DFT results

Q: What does hybrid DFT (HSE06) give for Ba15Cu32SnO32 (I-4m2)?
A: The formation energy is -1.37 eV per atom.

Q: What does r2SCAN+rVV10 give for BaMg5Sb4 (P-3m1)?
A: The shear modulus is 20 GPa and the Young's modulus is 53 GPa.

Task: estimate the r2SCAN, against HSE06's band edges result for an interstitial H atom (H_{i}) in Ag2MgGeO4 (I-4).
Answer: formation energy of interstitial H⁺ at the valence-band top -1.01 eV

Q: What does HSE06+D3 give for chalcopyrite LiAlTe2?
A: The net magnetic moment is 0.00 μB per atom.

Q: What does hybrid DFT (HSE06) give for AgAsO3 (R-3)?
A: The calculated band gap is 2.21 eV.

Task: estimate the DFT (r2SCAN) result for SrAcTl2 (Fm-3m).
Answer: net magnetic moment 0.00 μB per atom

Task: estimate the DFT (r2SCAN) result for the (21-30) facet of Pd2HfGa (P6_3/mmc).
Answer: work function 4.22 eV

Q: What does DFT (r2SCAN) give for the (102) facet of BaMg4Si3 (P4/mmm)?
A: The surface energy is 0.76 J/m².

Task: estimate the the study of a defect (r2SCAN+rVV10, against HSE06's band edges) result for Ta on Cu's site in Cu2CdGeTe3Se (Cm).
Answer: defect's formation energy in mid-gap, under the growth that favours it 3.77 eV

Q: What does DFT (r2SCAN) give for BeGeAsP (Cc)?
A: The volume is 18.6 Å³ per atom.

Task: estimate the r2SCAN+rVV10 result for MoSBr (F-43m).
Answer: formation energy -0.93 eV per atom

Q: What does DFT (r2SCAN) give for the (105) surface of NbBe8Sn7As16 (I-4)?
A: The surface energy is 0.83 J/m².

Q: What does DFT (r2SCAN) give for Sr2Au3Bi (Fmmm)?
A: The mean energy of a set of vacancies is 0.95 eV.

Task: estimate the DFT (r2SCAN) result for TbHf15Ti16Al16 (P-3m1).
Answer: shear modulus 76 GPa and Young's modulus 185 GPa

Q: What does DFT (r2SCAN) give for arsenopyrite-type RhP2?
A: The formation energy is -0.74 eV per atom.

Q: What does DFT (r2SCAN) give for TaNbW (Fmm2)?
A: The bulk modulus is 223 GPa.

Task: estimate the DFT (r2SCAN) result for Mn31WN32 (I4/mmm).
Answer: net magnetic moment 0.06 μB per atom

Task: estimate the r2SCAN+rVV10 result for the (123) surface of CdZnSn2As4 (I-4) (remark: may be polar).
Answer: surface energy 0.85 J/m²

Task: estimate the r2SCAN+rVV10 result for Ag3Sn2 (Cmce).
Answer: volume 21.1 Å³ per atom

Q: What does r2SCAN+rVV10 give for RbTlSe3 (Cmc21)?
A: The density is 5.63 g/cm³ and the cohesive energy is 2.86 eV/atom.

Task: estimate the DFT (r2SCAN) result for interstitial Br in Ge3Si13 (P1) (remark: may include the filling of a band, with the framework broken).
Answer: binding energy of one added Br atom -3.29 eV

Task: estimate the DFT (r2SCAN) result for the (010) facet of Ti3AlN (Cmcm).
Answer: work function 4.01 eV

Q: What does DFT (r2SCAN) give for the (110) facet of BaPd3Au2 (Cmmm)?
A: The work function is 3.11 eV.

Q: What does DFT (r2SCAN) give for Mg2In (P-62m)?
A: The volume is 22.5 Å³ per atom.

Task: estimate the r2SCAN+rVV10 result for ZnInAsTe (R3m).
Answer: density 5.64 g/cm³, energy above competing phases 10 meV/atom and cohesive energy 2.91 eV/atom

Task: estimate the hybrid DFT (HSE06) result for In2AlP3 (Imm2).
Answer: calculated band gap 2.19 eV

Task: estimate the hybrid DFT (HSE06) result for Na2Ti3O7 (P2_1/m).
Answer: calculated least direct gap 4.84 eV
In the lab, it shows an optical gap of 3.7 eV (pristine, undoped, UV-vis diffuse reflectance).

Task: estimate the DFT (r2SCAN) result for B2AsP (I-42d).
Answer: density 4.19 g/cm³, energy above competing phases 17 meV/atom and cohesive energy 4.95 eV/atom

Q: What does hybrid DFT (HSE06) give for MgZr(BO3)2 (R-3)?
A: The calculated band gap is 6.07 eV.

Task: estimate the hybrid DFT (HSE06) result for Mg4Nb2O9 (P-3c1).
Answer: volume 10.8 Å³ per atom
In experiments on it, the volume is 10.79 Å³/atom (diffraction).

Task: estimate the DFT (r2SCAN) result for Ca4N2S (Cmcm).
Answer: calculated band gap 1.37 eV

Task: estimate the DFT (r2SCAN) result for Y3Ni6Ge2 (Im-3m).
Answer: volume 15.5 Å³ per atom